DFT results

r²SCAN predicts that cubic titanium carbide (remark: without LO-TO splitting) has a highest phonon wavenumber at q = 0 (without LO–TO splitting) of 510 1/cm.

PET-OMat-S (machine-learned potential) predicts that collapsed tetragonal Ca122 (remark: without LO-TO splitting) has a highest phonon wavenumber at q = 0 (without LO–TO splitting) of 309 1/cm.

PBE predicts that rock-salt KCl (space group Fm-3m) (remark: without LO-TO splitting) has a highest phonon wavenumber at q = 0 (without LO–TO splitting) of 129 1/cm. Measurements on it find a highest zone-centre phonon of 145.4 cm⁻¹.

MACE-MPA-0 (machine-learned potential) predicts that ordered IrGe₀.₂₅Si₀.₇₅ (space group R3) (remark: without LO-TO splitting) has a highest phonon wavenumber at q = 0 (without LO–TO splitting) of 320 1/cm.